{"formula": "orthorhombic PdPtFe2", "sg": "Pmmm", "xc": "PBE", "lattice parameter a [Å]": 2.722, "b-axis lattice constant [Å]": 3.763, "lattice constant c [Å]": 5.447, "D_calc [g/cm³]": 12.30, "mean distance to the closest neighbouring atom [Å]": 2.689, "shortest interatomic distance [Å]": 2.685}
{"formula": "tetragonal HgCd4S5", "sg": "I-4m2", "measured": "HgCd4S5 (phase not stated): density 5.492 g/cm³ (orthorhombic, calculated from X-ray cell)", "xc": "PBE", "lattice parameter a [Å]": 4.208, "lattice constant c [Å]": 29.68, "D_calc [g/cm³]": 5.122, "mean distance to the closest neighbouring atom [Å]": 2.572, "shortest interatomic distance [Å]": 2.568}
{"formula": "trigonal GaInSb2", "sg": "P3m1", "xc": "PBEsol", "lattice parameter a [Å]": 4.472, "lattice constant c [Å]": 21.91}
{"formula": "cubic strontium fluoride", "sg": "Fm-3m", "case": "S replacing F, 1/16 substitution", "xc": "PBEsol", "lattice parameter a [Å]": 5.871, "⟨dNN⟩ (dopant site, 4-fold coordination) [Å]": 2.703, "relative variation of the volume per atom [%]": 5.993}
{"formula": "cubic Ca3PI3", "sg": "I4132", "measured": "a = 12.315 Å (diffraction)", "xc": "PBEsol", "lattice parameter a [Å]": 12.19}
{"formula": "rhombohedral Zn5Se4Te", "sg": "R3m", "case": "Al replacing Zn (site 4 of 5), 20% Al substitution", "xc": "LDA", "lattice parameter a [Å]": 4.110, "lattice constant c [Å]": 47.94, "⟨dNN⟩ (dopant site, 4-fold coordination) [Å]": 2.446, "relative variation of the volume per atom [%]": 2.755}
{"formula": "triclinic TiHf3C4", "sg": "P-1", "xc": "PBEsol", "lattice parameter a [Å]": 3.211, "b-axis lattice constant [Å]": 5.552, "lattice constant c [Å]": 5.556}
{"formula": "orthorhombic Mg2SeTe", "sg": "Pmn21", "case": "S replacing Te, 1/8 substitution", "xc": "r2SCAN", "lattice parameter a [Å]": 4.350, "b-axis lattice constant [Å]": 7.564, "lattice constant c [Å]": 7.046, "⟨dNN⟩ (dopant site, 4-fold coordination) [Å]": 2.485, "relative variation of the volume per atom [%]": -2.466}